Task: estimate the DFT (PBE) result for TiGe₃O₈ (C2/m) (fixed SnGe₃O₈ cell).
Answer: harmonic average of the effective mass of holes over crystal directions 1.581 m0

Q: What does revTPSS give for ordered Sn₁.₅Ge₀.₅C (P6₃mc) (ε_biax = -0.75% in the (0001) plane)?
A: The calculated band gap Eg is 0.00 eV.

Q: What does HSE06@PBE give for Na₄BaS₂Cl₂ (P4/mmm)?
A: The calculated band gap Eg is 3.31 eV.

Q: What does DFT (PBEsol) give for Ti2Nb3VN6 (P3m1)?
A: The ρ is 7.223 g/cm^3, the mean nearest-neighbor separation is 2.123 Å, the unit-cell edge length a is 3.006 Å, the cell parameter along the c axis is 14.97 Å and the mean distance d_avg of the 6 nearest atoms from the V site is 2.082 Å.

Task: estimate the PET-OMat-S (machine-learned potential) result for Al₂Cu (P3̄m1) (ε_biax = +2% in the (0001) plane).
Answer: volume 15.1 Å³ per atom
Experiment gives unstrained Al2Cu (I4/mcm) a volume of 14.96 Å³/atom (diffraction).

Q: What does optB88-vdW give for ordered Ga₀.₅Al₀.₅P₀.₂₅As₀.₇₅ (P4̄m2) (+1% (001) biaxial strain, out-of-plane dimension fixed)?
A: The harmonic average of the effective mass of holes over crystal directions is 0.175 m0.

Task: estimate the r2SCAN meta-GGA result for AlInP2 (P4/mmm).
Answer: formation energy per atom -0.16 eV atom⁻¹

Q: What does DFT (PBEsol) give for La3FeAl2O9 (P4/mmm) (+0.8% biaxial strain in the (001) plane)?
A: The volume is 10.9 Å³ per atom.

Q: What does DFT (PBEsol) give for Ga₂NP (P3m1)?
A: The unit-cell edge length a is 3.511 Å, the cell parameter along the c axis is 11.60 Å, the ρ is 4.946 g/cm^3 and the mean nearest-neighbor separation is 2.081 Å.

Task: estimate the rVV10 result for TaPtS2Se2 (C2/m).
Answer: volume 22.2 Å³ per atom

Q: What does PBE+D4 give for CaCdBr₄ (P2/m)?
A: The volume is 30.5 Å³ per atom.

Q: What does MACE-MPA-0 (machine-learned potential) give for HfPbSi2O8 (I-4m2)?
A: The formation energy per atom is -2.60 eV atom⁻¹.

Q: What does DFT (PBEsol) give for ordered Mg₀.₅Cd₀.₂₅Zn₀.₂₅O (P3m1)?
A: The volume is 12.9 Å³ per atom.

Q: What does r2SCAN meta-GGA give for TiSn₃S₇Te (R3m) (remark: doubtful: it includes the strain energy of another functional's geometry)?
A: The formation energy per atom is -0.64 eV atom⁻¹.

Task: estimate the MACE-MPA-0 (machine-learned potential) result for SiNb2N3 (P-3m1).
Answer: C44 134.9 GPa, Poisson's ratio νH in the Hill approximation 0.296, longitudinal wave velocity of the polycrystalline aggregate 8.208 km s⁻¹, aggregate shear-wave velocity VS 4.415 km s⁻¹ and elastic-constant Debye temperature TD 678.4 K

Q: What does BLYP give for LaAl3C3 (P63/mmc) (at 6 GPa)?
A: The DOS near EF (about ±0.4 eV) is 0.173 states/eV per atom.

Q: What does r2SCAN meta-GGA give for NaCrGa₄O₈ (Pmna)?
A: The magnetic moment per atom is 0.21 Bohr magnetons per atom.

Task: estimate the DFT-LDA result for A15 V₃Pb (+1.6% [111] uniaxial strain).
Answer: DOS near EF (about ±0.2 eV) 1.317 states/eV per atom, E_strained − E_unstrained 0.394 meV per atom and uniaxial stress (tension positive) 0.764 GPa

Task: estimate the MACE-MPA-0 (machine-learned potential) result for Sr₂TiNbO₆ (P4/mmm) (under +3% shear between [110] and [001]).
Answer: E_strained − E_unstrained 2.790 meV per atom and shearing stress 2.304 GPa

Q: What does DFT (PBEsol) give for WMo₆ (Fmmm)?
A: The maximum first-shell bond length around molybdenum is 2.724 Å.

Task: estimate the DFT-LDA result for MgCr₆Al₂GaAs₃ (P6̄m2) (+1% (0001) biaxial strain, out-of-plane dimension fixed).
Answer: DOS near EF (about ±0.4 eV) 0.773 states/eV per atom

Q: What does DFT (PBEsol) give for Ce₂BiAlO₆ (P4/mmm)?
A: The formation energy per atom is -2.22 eV atom⁻¹.

Q: What does SevenNet-l3i5 (machine-learned potential) give for TiF2 (Fm-3m)?
A: The volume is 11.6 Å³ per atom.
When TiF2 (Fm-3m) is measured, the volume is 11.42 Å³/atom (diffraction).

Task: estimate the SevenNet-0 (machine-learned potential) result for kappa-Co3AlC (Pm-3m).
Answer: longitudinal wave velocity of the polycrystalline aggregate 6.934 km s⁻¹, aggregate shear-wave velocity VS 3.413 km s⁻¹ and elastic-constant Debye temperature TD 524.1 K